Relaxed structures from a DFT study of Ce on Al's site in Y3Al5O12 (Ia-3d)

They can include metastable forms and reference structures, such as a clean host or a free molecule. Learned potentials proposed many of the starting structures, and made any amorphous part.

A periodic cell (Al19CeO48Y12, charge -1), relaxed in DD-RSH-CAM with forces of up to 0.14 eV/Å left:
80
Lattice="6.0052 6.0052 -6.0052 6.0052 6.0052 6.0052 6.0052 -6.0052 -6.0052" pbc="T T T"
O 11.635 0.718 -10.019
Al 10.493 0.02 -8.894
O 13.227 2.407 -8.64
O 9.334 1.221 -8.367
Al 12.008 2.994 -7.517
O 8.498 3.397 -7.2
O 7.785 -0.401 -6.604
O 6.724 -4.011 -6.384
O 11.416 1.779 -6.408
O 12.584 4.201 -6.381
Y 15.018 4.495 -6.162
Al 9 -1.509 -6.011
Al 12.001 0.007 -5.995
Y 8.988 1.497 -6.003
Al 9.125 4.486 -5.987
Al 12.024 5.994 -6
O 6.663 1.73 -5.64
O 10.206 -0.374 -5.436
O 13.741 6.372 -5.35
O 8 5.628 -5.289
O 8.413 -2.632 -4.792
O 14.444 2.652 -4.8
O 9.653 3.328 -4.786
Y 6.047 -2.933 -4.486
Y 12.015 2.981 -4.51
Al 6.032 2.814 -4.426
O 12.378 0.657 -4.278
O 6.366 -0.574 -4.204
O 11.611 5.409 -4.229
O 8.659 1.208 -3.576
O 9.379 7.221 -3.6
O 15.409 4.811 -3.515
O 7.224 3.55 -3.372
O 13.219 8.437 -3.354
O 4.82 2.316 -3.269
Al 2.995 -2.988 -2.99
Y 10.501 -0.154 -3.001
Y 4.53 0.008 -2.962
Al 7.519 0.01 -3.002
Al 3.018 3.017 -3.013
Al 9.023 2.994 -2.99
Al 10.502 6.002 -3.013
Y 13.509 6.008 -3.026
Y 7.527 6.047 -2.935
O 4.81 -2.411 -2.652
O 13.232 3.646 -2.68
O 10.818 2.492 -2.61
O 8.57 -1.267 -2.469
O 2.636 1.218 -2.458
O 9.362 4.809 -2.412
O 6.423 0.588 -1.767
O 11.638 6.577 -1.807
O 5.66 5.383 -1.746
Y 6.014 3.045 -1.478
Al 12.031 3.118 -1.521
Y 11.857 9.012 -1.512
O 9.544 8.568 -1.269
O 8.323 2.738 -1.188
O 3.595 3.356 -1.198
O 9.921 0.544 -0.765
O 4.263 -0.347 -0.624
O 7.81 6.365 -0.577
O 11.389 4.261 -0.349
Y 3.074 1.521 0.039
Al 8.82 1.581 0.024
Y 9.052 4.53 0.006
Al 12.019 6.017 -0.013
Al 9.012 7.518 0.008
O 5.432 1.804 0.358
O 6.594 4.24 0.414
O 11.249 9.919 0.541
O 10.247 6.421 0.586
O 9.556 2.635 1.216
Al 6.017 3.006 1.511
O 8.744 4.819 2.315
O 4.739 3.538 2.562
Al 7.587 6.031 2.812
Al 2.985 2.984 2.981
O 6.549 5.243 3.912
Ce 5.892 5.89 5.888

A periodic cell (Al19CeO48Y12, charge -1), relaxed in DD-RSH-CAM with forces of up to 0.12 eV/Å left:
80
Lattice="6.0052 6.0052 -6.0052 6.0052 6.0052 6.0052 6.0052 -6.0052 -6.0052" pbc="T T T"
O 11.649 0.78 -9.938
Al 9.017 -2.99 -9.017
Al 9.001 3.011 -8.997
Al 10.497 0.032 -8.872
O 13.24 2.43 -8.629
O 9.323 1.223 -8.351
Al 12.004 2.992 -7.519
O 8.484 3.41 -7.186
O 7.782 -0.405 -6.602
O 6.787 -3.931 -6.37
O 11.418 1.775 -6.413
O 12.583 4.194 -6.378
Y 14.982 4.479 -6.158
Al 8.998 -1.512 -6.015
Al 12.001 0.003 -5.994
Y 8.974 1.503 -6.003
Al 9.146 4.491 -5.975
Al 12.025 5.994 -6.004
O 6.656 1.729 -5.645
O 10.202 -0.371 -5.435
O 13.74 6.367 -5.358
O 8.08 5.643 -5.227
O 8.436 -2.622 -4.778
O 14.435 2.651 -4.798
O 9.668 3.317 -4.784
Y 6.068 -2.904 -4.48
Al 6 2.83 -4.453
Y 12.014 2.967 -4.503
O 12.374 0.649 -4.279
O 6.361 -0.57 -4.204
O 11.605 5.412 -4.233
O 8.657 1.209 -3.584
O 9.39 7.234 -3.578
O 15.423 4.826 -3.527
O 7.204 3.553 -3.394
O 13.22 8.429 -3.356
O 4.802 2.324 -3.278
Y 10.486 -0.147 -3.037
Y 4.515 0.011 -2.963
Al 7.514 0.016 -3.004
Al 9.021 2.995 -2.996
Al 10.5 5.998 -3.015
Y 13.514 6.008 -3.04
Y 7.534 6.067 -2.906
O 4.802 -2.41 -2.651
O 13.234 3.663 -2.691
O 10.832 2.477 -2.596
O 8.568 -1.263 -2.478
O 2.614 1.198 -2.455
O 9.363 4.801 -2.412
O 6.418 0.59 -1.772
O 11.64 6.577 -1.812
O 5.657 5.37 -1.73
Y 6.017 3.045 -1.492
Al 12.044 3.14 -1.517
Y 11.862 8.976 -1.528
O 9.536 8.566 -1.266
O 8.33 2.728 -1.206
O 3.595 3.357 -1.206
O 9.886 0.464 -0.807
O 4.278 -0.35 -0.637
O 7.811 6.359 -0.572
O 11.377 4.277 -0.353
Al 8.837 1.553 -0.009
Y 9.052 4.515 0.009
Al 12.015 6.019 -0.013
Al 9.01 7.513 0.014
Y 3.103 1.528 0.06
O 5.437 1.803 0.353
O 6.598 4.235 0.41
O 11.208 9.885 0.463
O 10.242 6.417 0.59
O 9.559 2.612 1.196
Al 6.022 3.004 1.506
O 8.735 4.801 2.322
O 4.742 3.53 2.559
Al 7.56 5.999 2.828
Al 2.991 2.99 2.987
O 6.47 5.202 3.878
Ce 5.957 5.956 5.953
